Computed values

compound	symmetry	system	method	remark	result	experiment
Cd3Mg2Te5	R3m, no. 160	+2.4% (0001) biaxial strain, out-of-plane dimension fixed	DFT (LDA)	-	calculated band-gap energy 0.80 eV	Cd0.6Mg0.4Te (alloy, F-43m): band gap = 2.35 eV (film, 5 K)
Y6As2SbBi3	C2/m, no. 12	-	MS1	doubtful: it includes the strain energy of another functional's geometry	E_f -1.24 eV per atom	-
wurtzite InSb	P63mc	+2.4% uniaxial strain along [0001], other dimensions held	SCAN	-	ΔE vs. the undeformed cell 5.252 meV/atom; σ_uniaxial (tensile > 0) 2.151 GPa	-
HfZrSbP	P-6m2	-	DFT-PBEsol	-	electronic density of states near the Fermi level (within about 0.2 eV) 0.221 states/eV per atom; shear modulus (VRH average) 73.87 GPa; Hill-averaged Young's modulus 185.9 GPa; elastic stiffness constant C11 189.6 GPa; elastic stiffness constant C12 83.31 GPa; elastic stiffness constant C13 100.3 GPa	-
Mn5Ni6Si	Immm, no. 71	-	DFT-r2SCAN	-	atomic volume 12.1 Å³ per atom	-
Ti6Fe2Co3Ir	I4mm	-4.5% biaxial strain in the (110) plane, other dimensions held	DFT-r2SCAN	doubtful	ΔE vs. the undeformed cell 73.92 meV/atom; average of the two in-plane principal stresses (tension taken as positive) -21.29 GPa	-
Mg7MnO8	P4/mmm	+1% uniaxial strain along [110]	PBEsol+U	-	maximum local spin moment 4.434 μ_B	-
Mg2PbZnS4	Pm, no. 6	-	DFT-PBEsol	-	calculated E_g (direct) 1.972 eV	-
rock-salt aluminum nitride	-	under uniaxial strain of -1.5% in the [001] direction	CHGNet 0.3.0+D3(BJ) (machine-learned potential)	-	atomic volume 8.1 Å³ per atom	unstrained AlN (P63mc): volume = 10.43 Å³/atom (diffraction)
carbon diselenide	P63/mmc, no. 194	4 GPa	r²SCAN+rVV10	-	electronic density of states near the Fermi level (within about 0.4 eV) 0.526 states/eV per atom; ΔH relative to P42/mnm 726.7 meV/atom	-
TaSi3C2Ge2	P-4m2, no. 115	-	PET-MAD-S 1.6 (machine-learned potential)	-	atomic volume 14.5 Å³ per atom	-
LuAsO3	R3m, no. 160	-	TASK	doubtful	reciprocal of the direction-averaged inverse hole effective mass 3.080 mₑ	-
InGaAl4As4P2	Cm	-	B3PW91	-	optical absorption threshold at 10 per micron 3.631 eV; spectral reflectance at 589 nm 25.04 %; RI at 589 nm 3.003; imaginary refractive index (589 nm) 0.000; RI at 193 nm 2.109; imaginary refractive index (193 nm) 2.881	-
VHf2Pt2S10	P-3m1, no. 164	-	HSE06+D3(BJ)	-	calculated band-gap energy 0.00 eV	-
Na2AlNiO4	P2/m	-	DFT-r2SCAN	not the ground state	shortest Ni–neighbor distance in the first coordination shell 1.898 Å; longest Ni bond length in the first coordination shell 2.021 Å	-
NbCoNi2Al4	P4/mmm, no. 123	-	DFT-r2SCAN	-	density 5.987 g/cm³; average nearest-neighbour interatomic distance 2.530 Å; a-axis length 3.984 Å; c lattice constant 6.589 Å; avg. NN distance at the Nb site (12 neighbors) 2.744 Å	-